{"formula": "(010)-oriented TlAlPAs surface", "sg": "Pm", "case": "d_slab = 18.7 Å", "xc": "HSE06+D3(BJ)", "calculated E_gap [eV]": 1.16}
{"formula": "ZnV₂O₆", "sg": "C2", "case": "neutral antisite vanadium on the Zn sublattice, periodic cell with 36 atoms", "xc": "PBEsol", "mean outward displacement of first-shell atoms from the defect site [Å]": -0.164, "maximum atomic displacement in the host lattice [Å]": 0.436}
{"formula": "Ga2SeS", "case": "sheet", "xc": "WC", "remark": "doubtful: it includes the strain energy of another functional's geometry", "mixing enthalpy ΔH_mix with respect to GaSe and GaS in the same 2D structure [meV atom⁻¹]": 4.689}
{"formula": "ordered Al₄.₅In₁.₅S₇", "sg": "Pm", "xc": "r²SCAN", "D(E) averaged from about 0.4 eV below to about 0.4 eV above E_F [states/eV per atom]": 0.148}
{"formula": "SrGe2", "sg": "P-3m1", "case": "(11-20) surface, 4.1 Å film", "xc": "HSE06", "calculated smallest direct gap [eV]": 0.809}
{"formula": "NaZnH3", "sg": "Pm-3m", "xc": "LDA", "D(E) averaged from about 0.4 eV below to about 0.4 eV above E_F [states/eV per atom]": 0.073}
{"formula": "Be₂Al₃GaO₈", "sg": "Pm", "xc": "RPBE", "calculated largest gap near E_F [eV]": 3.908, "calculated energy separation between the highest filled and lowest empty states [eV]": 3.908}
{"formula": "Tl₂O", "case": "N atom occupying an O lattice site (N_O) in a sheet, 25% N doping", "xc": "r²SCAN", "thickness between the outermost atoms [Å]": 3.083, "⟨d⟩ from the doped site to its 6 NNs [Å]": 2.545, "change in the in-plane area per atom [%]": 2.036}
{"formula": "(010)-oriented MoGeSi surface", "sg": "P2₁/m", "case": "d_slab = 5.1 Å", "xc": "PBE", "mean nearest-neighbour distance [Å]": 2.516, "slab thickness between the outermost nuclei [Å]": 3.891, "minimum interatomic distance [Å]": 2.435}
{"formula": "Sn2CGe", "sg": "P-4m2", "case": "neutral C-on-Ge antisite, 32-atom cell", "xc": "PBE", "mean outward displacement of first-shell atoms from the defect site [Å]": -0.316, "maximum atomic displacement in the host lattice [Å]": 0.319}
{"formula": "(100)-oriented RuCuAl₄ surface", "sg": "I422", "case": "d_slab = 9.0 Å", "xc": "LDA", "D(E) averaged from about 0.2 eV below to about 0.2 eV above E_F [states/eV per atom]": 0.576}
{"formula": "YAl2", "sg": "Fd-3m", "case": "Zr substituting for Y, 1 in 8", "xc": "rev-vdW-DF2", "D(E) averaged from about 0.4 eV below to about 0.4 eV above E_F [states/eV per atom]": 0.484}
{"formula": "MoAl₅", "sg": "P6₃22", "xc": "EAM (force field)", "atomic volume [Å³ per atom]": 17.0, "experimental value": "volume = 15.43 Å³/atom (diffraction)"}
{"formula": "(100)-oriented Tl₂FeGeTe₄ surface", "sg": "I4̄2m", "case": "d_slab = 8.2 Å", "xc": "PBE", "highest spin moment of any atom [μB]": 3.106}
{"formula": "Ti2CrN3", "sg": "Immm", "case": "(010) surface, 6.3 Å film", "xc": "PBE", "work function [eV]": 3.27}
{"formula": "(100)-oriented monoclinic Ga₂O₃ surface", "case": "d_slab = 12.1 Å", "xc": "PBE0@PBE", "calculated E_gap [eV]": 4.41, "experimental value": "bulk Ga2O3 (β, C2/m): optical gap = 4.7 eV (single crystal, (100) face, UV transmission)"}
{"formula": "(010)-oriented Ni₂AlAs surface", "sg": "Pmc2₁", "case": "d_slab = 5.6 Å", "xc": "PBE", "work function [eV]": 4.61}
{"formula": "Al₄P₂AsSb", "sg": "Pm", "case": "Si atom occupying a P lattice site (Si_P) (site 2 of 2), 25% Si doping", "xc": "PBE", "unit cell dimension a [Å]": 7.122, "cell parameter along the b axis [Å]": 4.029, "unit-cell parameter c [Å]": 7.165, "⟨d⟩ from the doped site to its 4 NNs [Å]": 2.447, "atomic volume change ΔΩ/Ω_0 [%]": 1.132}
{"formula": "(112̄0)-oriented Sr₂OS surface", "sg": "R3̄m", "case": "d_slab = 7.9 Å", "xc": "PBE", "surface energy per unit area [J m⁻²]": 0.60}
{"formula": "(001)-oriented Fe₄B₃ surface", "sg": "C2/c", "case": "d_slab = 11.2 Å", "xc": "r²SCAN", "remark": "doubtful: it includes the strain energy of another functional's geometry", "surface energy per unit area [J m⁻²]": 3.34}
{"formula": "SiC", "sg": "I4/mmm", "case": "N substituting for C, under +2% of biaxial strain in the (001) plane, 1 in 16", "xc": "PET-MAD-S 1.6 (machine-learned potential)", "ΔE_sub [eV]": -1.46}
{"formula": "Si₄Ge₃C", "sg": "Cm", "xc": "GFN1-xTB (tight binding)", "atomic volume [Å³ per atom]": 19.6}
{"formula": "NaLi3S6", "sg": "Cm", "xc": "PBEsol", "density [g/cm3]": 2.065, "mean nearest-neighbour distance [Å]": 2.304, "unit cell dimension a [Å]": 7.714, "cell parameter along the b axis [Å]": 6.653, "unit-cell parameter c [Å]": 7.403, "β (conventional cell) [°]": 91.87}
{"formula": "Sb₂S₃", "sg": "Pnma", "case": "freestanding sheet, 1 layer thick", "xc": "SevenNet-0+D3(BJ) (machine-learned potential)", "E_form [eV per atom]": -0.26}